Calculated properties

formula; symmetry; case; observed; method; remark; result
AgBiSe2; I41/amd; -; AgBiSe2 (P-3m1): formation enthalpy -94.1 kJ/mol (298 K, EMF); GGA-PBE; doubtful: it includes the strain energy of another functional's geometry; ΔHf -0.20 eV per atom
CsCl-type ruthenium monosilicide; #221; -4.5% [001] uniaxial strain, lateral dimensions fixed; unstrained RuSi (P213): band gap 0.26 eV (electrical transport); GGA-PBEsol; -; calculated band-gap energy 0.00 eV
Al2 Ga1 N4 Y1; #111; +1% [001] uniaxial strain, lateral dimensions fixed; -; GGA-PBEsol; -; electron effective mass 0.23 m0
Ba4 O12 Sn1 Zr3; #123; -; -; r²SCAN; -; average volume per atom 14.7 Å³ per atom
zinc-blende BP; F-43m; -; band gap 2.1 eV (zincblende, 300 K); GW (G₀W₀@PBE); -; calculated band-gap energy 1.90 eV
CuTlF4; R-3m; -; -; SevenNet-l3i5 (machine-learned potential); -; lowest optical-branch frequency at the BZ center (negative for an imaginary mode) -83.55 cm^-1
In1 N4 Sc3; #12; P = 3 GPa; -; r²SCAN; -; calculated band-gap energy 1.37 eV
Zn2SnSiO6; R3; +2.25% shear strain between [0001] and [1-100]; -; rigid-ion Morse (force field); -; "E(ε) − E(0) 1.385 meV/atom; shear stress τ 2.004 GPa"
Mg2 O4 Sn1 Zn1; #107; -; -; r²SCAN; -; calculated direct gap Eg,dir 2.868 eV
B3 Fe2 Ni1; #63; -4.5% equibiaxial strain in (001); -; GGA-PBEsol; doubtful: it includes the strain energy of another functional's geometry; E(ε) − E(0) 20.09 meV/atom
C2 Hf1 Si1; #186; -; -; SevenNet-l3i5+D3(BJ) (machine-learned potential); without LO-TO splitting; highest optical phonon frequency at Γ 801 cm^-1
Bi2 Sb2 Se1 Te5; #160; -2.25% equibiaxial strain in (0001); -; PBE+D3(BJ); -; calculated direct gap Eg,dir 0.149 eV